{"compound": "layered perovskite Nd₂Ti₂O₇", "method": "BLYP", "atomic volume [A^3/atom]": 13.2, "lab value": "volume 12.26 Å³/atom (293 K, diffraction)"}
{"compound": "Rb2ZrF6", "space_group": "P-3m1", "method": "HSE", "cell parameter a [angstrom]": 6.211, "c-axis length [angstrom]": 4.875, "lab value": "a = 6.16, c = 4.82 Å (X-ray diffraction)"}
{"compound": "NbFeSb half-Heusler", "method": "DFT-LDA", "cell parameter a [angstrom]": 5.846, "lab value": "a = 5.956 Å (300 K, powder XRD)"}
{"compound": "PbCl2-type ThS2", "space_group": "Pnma", "method": "r²SCAN", "atomic volume [A^3/atom]": 22.6, "lab value": "volume 22.29 Å³/atom (diffraction)"}
{"compound": "CsSCN", "space_group": "Pnma", "method": "RPBE", "remark": "it relaxed far from the starting structure", "cell parameter a [angstrom]": 8.632, "cell parameter along the b axis [angstrom]": 7.603, "c-axis length [angstrom]": 9.051, "lab value": "a = 7.978, b = 6.332, c = 8.332 Å (diffraction, on the paper's own axes)"}
{"compound": "α-Bi₂Te₃", "method": "revPBE", "remark": "it relaxed far from the starting structure", "atomic volume [A^3/atom]": 49.3, "lab value": "volume 33.87 Å³/atom (diffraction)"}
{"compound": "orthorhombic Pb₄V₂O₄(Se₂O₅)(SeO₃)₄", "space_group": "Fdd2, #43", "method": "BEEF-vdW", "atomic volume [A^3/atom]": 16.8, "lab value": "volume 15.07 Å³/atom (296 K, diffraction)"}
{"compound": "triclinic CuWO₄", "method": "vdW-DF3-opt2", "elastic stiffness constant C33 [GPa]": 180, "elastic stiffness constant C44 [GPa]": 71.0, "elastic stiffness constant C66 [GPa]": 71.5}
{"compound": "P-phase NaNbO3", "space_group": "Pbcm", "method": "vdW-DF2", "atomic volume [A^3/atom]": 12.6, "lab value": "volume 11.88 Å³/atom (diffraction)"}
{"compound": "ZrSiS", "space_group": "P4/nmm", "method": "r²SCAN+rVV10", "G_iso [GPa]": 97.5, "Young's modulus (isotropic average) [GPa]": 237, "polycrystalline Poisson's ratio ν": 0.213, "elastic stiffness constant C11 [GPa]": 278, "elastic stiffness constant C12 [GPa]": 74.7, "elastic stiffness constant C13 [GPa]": 81.7}
{"compound": "beta-FeB", "method": "RPBE", "atomic volume [A^3/atom]": 8.1, "lab value": "volume 8.23 Å³/atom (300 K, diffraction)"}
{"compound": "tetragonal TiRh", "method": "optB88-vdW", "cell parameter a [angstrom]": 2.953, "c-axis length [angstrom]": 3.414, "lab value": "a = 2.95, c = 3.36 Å (tetragonally distorted CsCl type)"}
{"compound": "Ta₂AlC MAX phase", "space_group": "P6₃/mmc, #194", "method": "r²SCAN+rVV10", "cell parameter a [angstrom]": 3.068, "c-axis length [angstrom]": 13.911, "lab value": "a = 3.079, c = 13.854 Å (polycrystal, experiment)"}
{"compound": "tetragonal intermetallic Sc₂Co", "space_group": "I4/mcm, #140", "method": "GGA-PBEsol", "Sc spin moment [Bohr magnetons]": 0.00, "Co spin moment [Bohr magnetons]": 0.00}
{"compound": "uvarovite garnet Ca₃Cr₂Si₃O₁₂", "method": "MS2", "cell parameter a [angstrom]": 12.001, "lab value": "a = 11.97 Å (uvarovite)"}
{"compound": "anglesite (PbSO4)", "space_group": "Pnma", "method": "revPBE+D3", "remark": "D3 may have made this false", "formation energy per atom [eV atom⁻¹]": -1.46, "lab value": "formation enthalpy -920 kJ/mol (anglesite, 298 K)"}
{"compound": "Ruddlesden-Popper Sr2TiO4", "space_group": "I4/mmm", "method": "r²SCAN", "remark": "the highest polar mode's", "TO phonon frequency at Γ [cm^-1]": 546}
{"compound": "rhombohedral Tl₃AsSe₃", "space_group": "R3m, #160", "system": "based on the r²SCAN-rVV10 crystal structure", "method": "G0W0@PBE", "computed bandgap energy [eV]": 1.21, "lab value": "band gap 1.3 eV"}
{"compound": "schafarzikite (FeSb₂O₄)", "method": "AM05", "remark": "in its own antiferromagnetic order", "net spin moment [Bohr magnetons per atom]": 0.00}
{"compound": "monoclinic Li₂CO₃", "method": "B3LYP", "computed smallest direct gap [eV]": 7.65, "lab value": "optical gap 7.5 eV (roughly, between 7.1 and 7.6 eV by the onset's assumed shape, at 295 K, by reflection electron energy loss spectroscopy)"}
{"compound": "hexagonal NiS", "method": "r²SCAN+rVV10", "Ni spin moment [Bohr magnetons]": 1.19, "lab value": "ordered moment 1.66 μB (for Ni, 4.2 K, neutron powder diffraction)"}
{"compound": "orthorhombic SrHfO₃", "space_group": "Pnma, #62", "method": "GGA-PBE", "cell parameter a [angstrom]": 5.847, "cell parameter along the b axis [angstrom]": 8.223, "c-axis length [angstrom]": 5.805, "lab value": "a = 5.765, b = 8.134, c = 5.752 Å (powder, neutron diffraction, on the paper's own axes)"}
{"compound": "trigonal BiTeI", "space_group": "P3m1, #156", "method": "r²SCAN+D4", "atomic volume [A^3/atom]": 39.0}
{"compound": "Cs2Cd3Te4", "space_group": "Ibam", "method": "r²SCAN, corrected for spin-orbit coupling", "formation energy per atom [eV atom⁻¹]": -0.89}